InGa2AlO6 (space group R3), +1.5% uniaxial strain along [0001]; r²SCAN; calculated band gap: 3.34 eV
Sr2ZrTiO6 (space group Pmm2), at 2 GPa; GLLB-SC (remark: doubtful); hole mass (harmonic mean over directions): 1.599 m_e
LiBiO2 (space group P4mm), biaxially strained by +3% in the (100) plane; PBE+D3(BJ) (remark: doubtful: the cell's symmetry or starting geometry may have kept it from a lower structure); energy relative to the unstrained cell: 0.312 meV/atom; mean in-plane stress, positive in tension: 0.271 GPa
KTaS3 (space group R3m); PBE0; calculated smallest direct gap: 3.177 eV
ordered WS0.5Se1.5 (space group Pmn2_1); PBE+D3(BJ); volume: 19.3 Å³ per atom
marcasite-type RuAs2 (space group Pnnm), +3% biaxial strain in the (001) plane, other dimensions held; PBE; energy relative to the unstrained cell: 36.94 meV/atom; mean in-plane stress, positive in tension: 10.70 GPa
nickel disilicide (NiSi2) (space group Fm-3m), +2% uniaxial strain parallel to [111]; PET-OMAD-S (machine-learned potential); energy relative to the unstrained cell: 1.928 meV/atom; uniaxial stress, positive in tension: 2.473 GPa
ZrTiNb2N4 (space group C2/m), +2% strain along [100], no Poisson relaxation; MACE-MPA-0 (machine-learned potential); energy relative to the unstrained cell: 5.182 meV/atom; uniaxial stress, positive in tension: 7.537 GPa
lonsdaleite germanium; PBE; volume: 23.8 Å³ per atom; vs lab value: Ge (Fd-3m): volume 22.63 Å³/atom (diffraction)
ScInO3 (space group P63/mmc), +3% biaxial strain in the (10-10) plane; PBEsol; calculated smallest direct gap: 2.205 eV
α-cesium chloride (space group Pm-3m); PBEsol (remark: without LO-TO splitting); highest zone-center phonon: 94 cm⁻¹; vs lab value: CsCl (Pm-3m): highest zone-centre phonon 101 cm⁻¹ (film, far-infrared transmission)
HfTi3V2N6 (space group Pmm2); PBEsol; formation energy: -1.68 eV per atom
InGaSeTe (space group R3m); HSE06@PBE; calculated smallest direct gap: 0.241 eV
ZrTi3Si2Ge2 (space group Pmmm); rSCAN; calculated band gap: 0.00 eV
ordered CdS0.5Se0.5 (space group P3m1); PBEsol; electron effective mass: 0.07 electron masses
SiGe (space group I-4m2); PBE; volume: 17.5 Å³ per atom
W8CoCuSi2 (space group P422); SevenNet-0 (machine-learned potential); shear modulus (Hill average): 64.02 GPa; Young's modulus (Hill average): 179.2 GPa; elastic constant C11: 398.2 GPa; elastic constant C12: 305.4 GPa; elastic constant C13: 237.9 GPa; elastic constant C33: 344.6 GPa
ordered CdSe0.5Te0.5 (space group P-4m2); MS2; formation energy: -0.48 eV per atom
W2SO9 (space group Cmmm), at 6 GPa; revTPSS; density of states within about 0.4 eV of the Fermi level: 0.117 states/eV per atom
GaAlAsSb (space group R3m); SCAN (remark: doubtful); electron effective mass: 0.21 electron masses
Y3InN4 (space group C2/m); PBE; calculated band gap: 1.07 eV
LiPt7 (space group Fm-3m); PBE; density of states within about 0.2 eV of the Fermi level: 1.131 states/eV per atom
MgZn4O5 (space group C2/m), -0.5% biaxial strain in the (001) plane; PBEsol (remark: doubtful); hole mass (harmonic mean over directions): 0.872 m_e
tetragonal hafnium oxide; PBEsol+U; calculated smallest direct gap: 4.734 eV; vs lab value: HfO2 (monoclinic, P21/c): smallest direct gap 5.61 eV (powder, 300 K, diffuse reflectance)